compound & symmetry & case & functional & remark & result & measured \\
\hline
stishovite-type BeF$_2$ & - & - & GGA-PBEsol & doubtful: it includes the strain energy of another functional's geometry & ΔH$_f$ -3.01 eV per atom & BeF2 (phase not stated): formation enthalpy = -1026.8 kJ/mol (298 K) \\
PbZrO$_2$Se & P4mm & +2% (100) biaxial strain & GGA-PBE & - & lattice constant c 6.282 Å; density 6.620 g/cm3; ⟨d$_{NN}$⟩ 2.312 Å; smallest first-neighbour distance of selenium 2.623 Å; maximum first-shell Se–neighbour separation r$_{max}$ 2.623 Å; out-of-plane strain ε$_⊥$ for the (100) orientation -1.556 % & - \\
TaVO$_5$ & P2/m & - & GGA-PBEsol & doubtful & hole conductivity effective mass (directional harmonic mean) 2.249 m_0 & - \\
GeSi$_2$ & Imm2 & +0.8% (001) biaxial strain & GW (G0W0@PBE) & - & computed E$_g$ 0.86 eV & - \\
BaFI & F$\bar{4}$3m & at 4 gigapascals & DFT-LDA & - & min. optical phonon freq. at Γ (imag. as negative) -27.75 cm^-1 & - \\
Sc3GaO6 & R3 & -3% biaxial strain in the (11-20) plane & PET-MAD-S 1.6 (machine-learned potential) & - & E$_{strained}$ − E$_{unstrained}$ 20.17 meV per atom; average in-plane stress (σ$_{xx}$ + σ$_{yy}$)/2 (tensile > 0) -10.03 GPa & - \\
La2GaInO6 & R-3 & - & GGA-PBE & - & computed E$_g$ 3.11 eV & - \\
MgSiNSb & P3m1 & +2% uniaxial deformation along [0001] & GGA-PBEsol & - & min. optical phonon freq. at Γ (imag. as negative) 115.0 cm^-1 & - \\
ordered Sn$_{0.5}$Ge$_{0.5}$ & Pmma & at 6 gigapascals & GGA-PBEsol & - & computed E$_g$ 0.00 eV & - \\
Cs$_2$CaH$_2$Cl$_2$ & P4/mmm & - & r2SCAN+rVV10 & - & volume per atom 30.8 Å3/atom & - \\
Ge$_6$SSe$_2$Te$_3$ & C2 & +1% (001) biaxial strain & PW91 & - & computed min. direct gap 0.239 eV & - \\
Ga2AlN2As & P3m1 & - & GGA-PBEsol & - & a-axis lattice constant 3.349 Å; lattice constant c 8.733 Å; density 5.273 g/cm3; ⟨d$_{NN}$⟩ 2.010 Å; smallest first-neighbour distance of nitrogen 1.905 Å; maximum first-shell N–neighbour separation r$_{max}$ 2.016 Å & - \\
ZnTe & F-43m & - & MS2 & - & volume per atom 27.8 Å3/atom & volume = 28.08 Å³/atom (diffraction) \\
ZrS$_2$ & - & isolated sheet, +4.8% in-plane uniaxial strain perpendicular to the shortest lattice vector, other dimensions fixed & DFT-LDA & - & min. optical phonon freq. at Γ (imag. as negative) 141.2 cm^-1 & - \\
rock salt CuBr & - & - & GFN1-xTB (tight binding) & - & bulk modulus K 68 GPa & CuBr (zincblende, F-43m): bulk modulus = 39 GPa \\
HfTiSi4 & Amm2 & +1.5% uniaxial strain along [100], other dimensions held & LDA (VWN) & - & DOS within ~0.2 eV of E$_F$ 0.246 states/eV per atom & - \\
TiGeSi & F222 & - & GGA-PBE & - & volume per atom 15.2 Å3/atom & - \\
CdZnSi$_4$O$_{10}$ & Amm2 & - & r²SCAN & - & volume per atom 10.0 Å3/atom & - \\
InGe & Pm$\bar{3}$m & - & GGA-PBEsol & - & density 7.185 g/cm3; ⟨d$_{NN}$⟩ 3.042 Å; a-axis lattice constant 3.512 Å; mean bond length between the Ge site and its 8 nearest neighbours 3.042 Å & - \\
LaAgPb$_5$ & P4/mmm & +0.75% (001) biaxial strain & GGA-PBE & doubtful & E$_{strained}$ − E$_{unstrained}$ 0.218 meV per atom & - \\
ReMo$_{2}$WSe$_{8}$ & #25 & - & GFN1-xTB (tight binding) & doubtful: it relaxed to a cell whose proportions differ from the given one's by over 8% & min. optical phonon freq. at Γ (imag. as negative) 17.33 cm^-1 & - \\
NbAg & Cmmm & - & GGA-PBEsol & - & density 9.860 g/cm3; ⟨d$_{NN}$⟩ 2.701 Å; mean bond length between the Nb site and its 14 nearest neighbours 2.992 Å & - \\
NiPS3 & - & sheet & DFT-LDA & doubtful & workfunction 5.20 eV & - \\
SnO$_2$ & P3$_2$21 & - & AM05 & - & elastic stiffness constant C$_{33}$ 42.67 GPa; elastic stiffness constant C$_{44}$ 6.26 GPa; ν$_{VRH}$ 0.322; v$_L$ (polycrystal) 2.071 km s⁻¹; transverse wave speed c$_T$ in a polycrystalline solid 1.060 km s⁻¹; Debye temperature from elastic wave velocities 135.5 K & SnO2 (rutile, P42/mnm): Poisson's ratio = 0.294 (298 K, Hill average from single-crystal constants, ultrasonic pulse), longitudinal speed of sound = 7.14 km/s (polycrystal), transverse speed of sound = 3.75 km/s (polycrystal), Debye temperature = 563 K \\
In2Ga3AlAs6 & Cm & +1% biaxial strain in the (001) plane & MACE-MPA-0 (machine-learned potential) & - & E$_{strained}$ − E$_{unstrained}$ 1.463 meV per atom; average in-plane stress (σ$_{xx}$ + σ$_{yy}$)/2 (tensile > 0) 0.899 GPa & - \\
Ga$_2$AsBi & P$\bar{4}$m2 & - & GGA-PBEsol & - & energy relative to the P3m1 phase -19.44 meV per atom & - \\
antifluorite Li2Se & Fm-3m & - & vdW-DF-C09 & - & hole conductivity effective mass (directional harmonic mean) 0.597 m_0 & - \\
Sr$_2$PbZr$_3$O$_9$ & P4/mmm & at 4 gigapascals & HSE & - & computed E$_g$ 4.19 eV & - \\
MoReS4 & - & sheet, +1% uniaxial strain along a shortest lattice vector, other dimensions held & MACE-MPA-0 (machine-learned potential) & - & min. optical phonon freq. at Γ (imag. as negative) 122.8 cm^-1 & - \\
Sc$_2$InGaO$_6$ & Cm & Cm site ordering, fraction of unlike pairs = 57% & GGA-PBE & - & volume per atom 13.1 Å3/atom & - \\
Si$_5$C$_7$ & Cm & -1% (010) biaxial strain & r²SCAN & - & volume per atom 10.3 Å3/atom & - \\
CaMgAsI & Pmm2 & - & TASK & doubtful & hole conductivity effective mass (directional harmonic mean) 2.041 m_0 & - \\